Simulation summary

Ca2PI (P-3m1) / PBEsol / Debye temperature derived from elastic moduli 223.9 K
MoV₂Te₆ (C2/m, monoclinic) / HISS / computed band gap Eg 0.00 eV
Al₈AuPt₃ (Pm3̄m, cubic) / HSE06 (remark: doubtful) / excess enthalpy over a mechanical mixture of Fm3̄m AuAl₂ and Fm3̄m PtAl₂ -2.265 meV atom⁻¹
InYGe₂O₇ (C2, monoclinic), -1% (001) biaxial strain / r²SCAN+rVV10+SOC / computed lowest direct bandgap 3.721 eV
PbLa2TiO6 (R-3) / PBEsol / formation enthalpy -2.85 eV/atom
PdCoSi₂ (Pmc2₁, orthorhombic) / optB86b-vdW / formation enthalpy -0.55 eV/atom
InGa2BSb3P (Cm), +2% biaxial strain in the (010) plane, other dimensions held / r²SCAN (remark: doubtful: the k-mesh, or the interpolation on it, may be too coarse; without LO-TO splitting) / ω_max(Γ) 536 cm⁻¹
Ag₅Ni (Cmmm, orthorhombic), +0.75% (001) biaxial strain / MACE-MPA-0 (machine-learned potential) / V/N 16.9 Å3/atom
RbCsF₂ (P4/mmm, tetragonal) / HSE06 / computed band gap Eg 8.21 eV
CuTlS (P4/nmm, tetragonal) / TM (remark: doubtful: it includes the strain energy of another functional's geometry) / formation enthalpy -0.28 eV/atom; vs experiment: formation enthalpy = -88.31 kJ/mol (298 K, EMF of cells with a Cu+ solid electrolyte)
Al₄GaBAs₆ (Cm, monoclinic) / PET-MAD-S 1.6 (machine-learned potential) (remark: without LO-TO splitting) / ω_max(Γ) 568 cm⁻¹
GaLaY₂N (P4/mmm, tetragonal) / HSE06 / density of states within about 0.2 eV of the Fermi energy 0.344 states/eV per atom
Ta₃TiSi₂ (Fmm2, orthorhombic) / HSEsol / density of states within about 0.2 eV of the Fermi energy 0.448 states/eV per atom / polycrystalline shear modulus in the Voigt-Reuss-Hill approximation 143.4 GPa / Young's modulus (Voigt–Reuss–Hill average) 354.1 GPa / Poisson's ratio (Hill) 0.234 / polycrystalline longitudinal sound velocity 5.986 km s⁻¹ / transverse elastic wave velocity in the polycrystal 3.526 km s⁻¹
CrZr₂N (R3̄m, rhombohedral) / PBEsol / V/N 15.0 Å3/atom
PbGe₅ (P6₃mc, hexagonal) / PBEsol / density of states within about 0.4 eV of the Fermi energy 0.211 states/eV per atom / polycrystalline shear modulus in the Voigt-Reuss-Hill approximation 28.52 GPa / Young's modulus (Voigt–Reuss–Hill average) 73.09 GPa / elastic stiffness constant C11 92.91 GPa / elastic stiffness constant C12 35.58 GPa / elastic stiffness constant C13 33.96 GPa
VRuAu2 (P4/mmm) / PBEsol+DMFT / maximum dynamically screened moment of a d shell in the paramagnetic state 1.280 μ_B / largest unscreened (instantaneous) d-shell local moment 2.233 μ_B / mass enhancement m*/m 2.221
ferroelectric NbLiO₃ / GW (G0W0@HSE06) / computed lowest direct bandgap 5.734 eV; vs experiment: smallest direct gap = 4.0 eV (single crystal, 298 K, direct transition)
Ba₂OTe (P4/nmm, tetragonal), at the lattice parameters of Sr₂OTe / PBEsol / lowest zone-centre optic mode frequency (negative when imaginary) 32.32 cm⁻¹
Cd₂Li₂PAs (R3m, rhombohedral) / r²SCAN / mean κ_lat (T = 300 K) 4.105 W m-1 K-1 / κL perpendicular to c at 300 K 4.285 W m-1 K-1 / κL along the c axis at 300 K 3.745 W m-1 K-1 / orientation-averaged phonon thermal conductivity at 300 K for isotopically pure material 4.181 W m-1 K-1
VRb₂I₃F (Immm, orthorhombic) / r²SCAN / computed band gap Eg 1.05 eV
PtIrMo₆ (P4/mmm, tetragonal) / LDA / density of states within about 0.2 eV of the Fermi energy 0.901 states/eV per atom
Sr₃BaO₈ (Immm, orthorhombic) / MACE-MPA-0+D3(BJ) (machine-learned potential) / largest normal-mode wavenumber at the simulation cell's Brillouin-zone center 899.5 cm⁻¹
Zr₂Se (P6₃/mmc, hexagonal), +0.5% (112̄0) biaxial strain / TM / V/N 21.6 Å3/atom; vs experiment: unstrained Zr2Se (Pnnm): volume = 19.91 Å³/atom (diffraction)
TiCrNiAl (F-43m), +2.4% uniaxial strain along [001] / r²SCAN / largest atomic spin magnetic moment 3.592 μ_B / strain-induced change in total energy 2.127 meV atom⁻¹ / σ (uniaxial, tension positive) 2.012 GPa